Calculations on Ca2Os3O8 (Cm) with r²SCANh yield an enthalpy of formation of -1.7 eV per atom. With PBEsol against the same mixture relaxed again, we obtain for Ta3In2C2 (P-3m1) (compare: mixture) a ΔE vs. competing-phase mixture (PBEsol) of 32 meV/atom. Experimentally, Cs2O (phase not stated) has an electron affinity of 0.6 eV (approximate, layer in S-1 photocathode). Calculations on a (0001) slab of hexagonal Cs2O (cesium oxide) (P63/mmc, hexagonal) with r²SCAN+rVV10 (remark: the crystal distorts in a learned potential) yield an ionisation potential from a semi-local functional of 1.56 eV and an electron affinity at the semilocal level of -0.16 eV. With r²SCAN, we obtain for Ba24Zr3TcO31F (P4mm) a largest local moment of 1.59 Bohr magnetons and a magnetisation μ_0M of 0.02 T. Calculations on orthorhombic Al1 Be1 Ga1 O4 (Pnma, orthorhombic) with r²SCAN yield a shear modulus G of 139 GPa and an elastic modulus of 348 GPa. Calculations on a (010) slab of orthorhombic Cd1 Mg2 Te3 (Cmc21, orthorhombic) with DD-RSH-CAM, as a correction to r²SCAN+rVV10 yield an ionization energy (IE) calculated with the DD-RSH-CAM hybrid functional of 6.50 eV and a DD-RSH-CAM electron affinity of 3.26 eV. Calculations on farringtonite (magnesium phosphate) with r²SCAN+U, scaled to measurement yield a r²SCAN+U emission energy E_em of Mn²⁺ of 1.97 eV. With r²SCAN, we obtain for trigonal Ga18 Lu17 N1 O53 Zr1 (P3m1, trigonal) a cell volume per atom of 12 Å³ per atom. Experiment gives TlGaSe2 (I4/mcm) a density of 6.72 g/cm³ (TlSe type, high-pressure form II, directly measured density). With r²SCAN, we obtain for tetragonal TlGaSe2 (thallium gallium diselenide) (I4/mcm, tetragonal) a mass density of 6.77 g cm⁻³, a cohesive energy of the solid of 2.63 eV per atom and a total density of states (TDOS) at E_F of 0.035 per eV per atom. With r²SCAN+rVV10, we obtain for tetragonal Hg3 Na2 Y2 (I4/mmm, tetragonal) an enthalpy of formation of -0.4 eV per atom. With HSE, we obtain for trigonal TeS2 (tellurium disulfide) (P-3m1, trigonal) a calculated direct band gap of 0.69 eV and a calculated band gap including spin-orbit coupling of 0.49 eV. Calculations on triclinic Al2 Ba2 Ge1 Li2 Mg2 N8 Si1 (P1, triclinic) with r²SCAN yield an enthalpy of formation of -1.0 eV per atom. With HSE06 with spin-orbit coupling where it matters, at 300 K, we obtain for Bi2Ge2O7 (C2/m) a HSE06 electron DOS mass of 0.58 m₀. Measurements on As1 Nb1 Si1 (P4/nmm) find a volume of 16.04 Å³/atom (diffraction). With r²SCAN, we obtain for tetragonal As1 Nb1 Si1 (P4/nmm, tetragonal) a cell volume per atom of 16 Å³ per atom. Calculations on tetragonal Cu1 Fe1 Ge2 O12 Sr4 (P4/mmm, tetragonal) with r²SCAN yield a cell volume per atom of 11 Å³ per atom. With r²SCAN, we obtain for interstitial H in orthorhombic Pd1 Pt1 Si2 (Pmn21, orthorhombic) an E_bind (single H interstitial) of -1.38 eV, a relaxation volume Ω_rel of an interstitial hydrogen atom of 5.3 Å^3 and a total magnetic moment of the cell with one extra H atom relative to the pristine cell of 0.00 Bohr magnetons. Calculations on a (11-20) slab of trigonal Co1 Ga1 Ge2 Ni1 (P3m1, trigonal) (spin polarization neglected) with GGA-PBEsol yield an electron work function of 4.6 eV. With DD-RSH-CAM with spin-orbit coupling, we obtain for monoclinic Ga2S3 (Cc) an offset of the lowest direct gap above the band gap calculated with DD-RSH-CAM of 0.00 eV. With r²SCAN, we obtain for the (11-23) surface of Y2WIr3 (R-3m) an electron work function of 3.9 eV. Calculations on orthorhombic Ag1 Ga1 Mg2 Se4 (Pmn21, orthorhombic) with r²SCAN yield a high-frequency dielectric constant ε_∞ (r2SCAN) of 5.42. Calculations on monoclinic Cu1 K1 O12 U2 V2 (P21/c, monoclinic) with r²SCAN yield a calculated E_g of 1.5 eV. Calculations on hexagonal B6 Nb2 Ti1 (P6/mmm, hexagonal) with r²SCAN yield an enthalpy of formation of -0.9 eV per atom. With r²SCAN+rVV10, we obtain for tetragonal Al1 La1 Li2 Te4 (I-42m, tetragonal) a shear modulus G of 19 GPa and an elastic modulus of 48 GPa. Calculations on a (101) slab of triclinic N9 Sc2 Ti6 W1 (P1, triclinic) with r²SCAN yield a surface energy γ of 1.4 J/m².